Al2NP [P3m1] by PET-OMAD-S (machine-learned potential) => cell volume per atom 14.9 Å^3/atom
rock-salt ScSb [Fm-3m] by DFT-r2SCAN => cell volume per atom 25.5 Å^3/atom [measured: volume 24.87 Å³/atom (diffraction)]
NiAs-type TiAs [P6_3/mmc], (0001)-plane biaxial strain: +0.8% by PET-MAD-S 1.6 (machine-learned potential) => softest optical mode frequency at q = 0 (negative if unstable) 185.6 1/cm
wurtzite AlP, at 1.5 GPa by GW (G₀W₀@LDA) => calculated Eg 2.78 eV [measured: AlP (F-43m) at ambient pressure: band gap 2.4 eV (300 K)]
LiAgO [P4/mmm] by DFT-PBEsol => calculated density 6.196 g/cc, ⟨dNN⟩ 2.062 Å, lattice parameter a 2.913 Å, c-axis lattice parameter 4.132 Å, O-site bond length averaged over the 9 nearest neighbours 2.345 Å
MgIn2S2Se2 [C2] by PET-OMat-S (machine-learned potential) => Hill shear modulus 14.03 GPa, modulus of elasticity (Hill average) 35.73 GPa
LaBiFe2O6 [R3], (0001)-plane biaxial strain: -1% by DFT-PBE => lattice strain Δd/d0 of the (0001) planes 0.883 %
ScB2AlN4 [P-42m] by DFT-PBE => E_form -0.75 eV/atom
HfNbTi2O8 [Cmm2], +1.5% shear deformation between [100] and [001] by WC (remark: doubtful) => electronic density of states near the Fermi level (within about 0.4 eV) 0.354 states/eV per atom, degree of spin polarisation around EF 27.76 %
AgO [P42/mmc], +1.6% biaxial strain in the (001) plane, other dimensions held by PET-OMAD-S (machine-learned potential) => energy relative to the unstrained structure 4.728 meV/atom, mean biaxial stress (tension positive) 3.233 GPa
anti-Th3P4-type La4Sb3 by PET-OMat-S (machine-learned potential) => E_form -1.14 eV/atom [measured: formation enthalpy -832.1 kJ/mol, or -1.232 eV/atom (300 K, direct-reaction isoperibol calorimetry)]
NaPt3C [P6/mmm] by DFT-r2SCAN => calculated density 14.04 g/cc, ⟨dNN⟩ 2.239 Å, lattice parameter a 5.588 Å, c-axis lattice parameter 5.423 Å, C-site bond length averaged over the 6 nearest neighbours 2.121 Å
PtIrSi2 [Pmn2_1] by DFT-PBEsol => lattice parameter a 3.543 Å, length of lattice vector b 5.428 Å, c-axis lattice parameter 6.031 Å, calculated density 12.70 g/cc, ⟨dNN⟩ 2.404 Å, shortest center-to-vertex distance in the Pt coordination polyhedron 2.402 Å
KBS2 [R3m] by DFT-PBE => E_form -0.23 eV/atom
rock-salt VC, (001)-plane biaxial strain: -2% by DFT-PBEsol (remark: without LO-TO splitting) => highest-frequency Γ mode without LO–TO splitting 641 1/cm
Mg4ZrTiO8 [C2/m] by DFT-r2SCAN (remark: doubtful: it includes the strain energy of another functional's geometry) => E_form -3.22 eV/atom
BaSrHf2O6 [P4/mmm], at 12 GPa by DFT-PBE => me* 0.43 mₑ
Zn2SnO4 [Pbam], (001)-plane biaxial strain: -0.5% by DFT-r2SCAN => me* 0.21 mₑ [measured: unstrained Zn2SnO4 (Fd-3m): electron mass 0.23 m_e]
SrGa2 [P6/mmm], uniaxial strain ε = -4.5% along [1-100] by rev-vdW-DF2 => electronic density of states near the Fermi level (within about 0.2 eV) 0.425 states/eV per atom, mean Fermi velocity ⟨vF⟩ 5.742 10⁵ m/s, σ_uniaxial (tensile > 0) -5.413 GPa
wurtzite BeTe by DFT-PBEsol => lattice parameter a 3.948 Å, c-axis lattice parameter 6.520 Å, calculated density 5.157 g/cc, ⟨dNN⟩ 2.424 Å, shortest center-to-vertex distance in the Be coordination polyhedron 2.424 Å, longest Be–neighbour distance in the first coordination sphere 2.435 Å [measured: BeTe (zincblende, F-43m): density 5.09 g/cm³ (calculated (X-ray) density)]
Li2GeWO6 [R-3] by optB86b-vdW => calculated Eg 2.58 eV
TaNb2C3 [Immm], ε = -2.25% along [001], all other strain components zero by rev-vdW-DF2 => calculated Eg 0.00 eV
InGaAl4P6 [C222], uniaxial strain ε = +0.75% along [010] by GLLB-SC => harmonic mean of the directional hole effective masses 0.340 mₑ
TiC [P6_3mc] by DFT-r2SCAN (remark: doubtful) => static k value 55.0
Sc2O3 [C2/m] by DFT-PBE => calculated density 3.455 g/cc, ⟨dNN⟩ 2.018 Å, lattice parameter a 13.17 Å, length of lattice vector b 3.289 Å, c-axis lattice parameter 6.329 Å, angle β between the conventional lattice vectors a and c 104.7 degrees [measured: Sc2O3 (body-centred cubic, Ia-3): density 3.864 g/cm³]
rutile TiO2 [P4_2/mnm], (001)-plane biaxial strain: +1.5% by GFN1-xTB (tight binding) => softest optical mode frequency at q = 0 (negative if unstable) -172.5 1/cm
In3MnF6 [P4/mnc] by DFT-r2SCAN => magnetization M 0.40 Bohr magnetons per atom
Hf2SnSiO8 [Cmm2] by DFT-PBE => cell volume per atom 11.4 Å^3/atom
InP, (110)-plane biaxial strain: -1.2% by vdW-DF-cx => cell volume per atom 25.7 Å^3/atom [measured: unstrained InP (F-43m): volume 25.03 Å³/atom (diffraction)]
ZrTiSi2 [Pmn2_1], (001)-plane biaxial strain: +1.2% by PET-OMat-S (machine-learned potential) => cell volume per atom 16.7 Å^3/atom
Zr2InB [P63/mmc] by DFT-r2SCAN => cell volume per atom 19.8 Å^3/atom
BaMn2Bi2 [I4/mmm] by DFT-PBEsol => calculated density 8.104 g/cc, ⟨dNN⟩ 2.926 Å, lattice parameter a 4.387 Å, c-axis lattice parameter 14.16 Å, Bi-site bond length averaged over the 4 nearest neighbours 2.751 Å [measured: a = 4.49, c = 14.687 Å (ThCr2Si2-type tetragonal, 300 K, powder XRD)]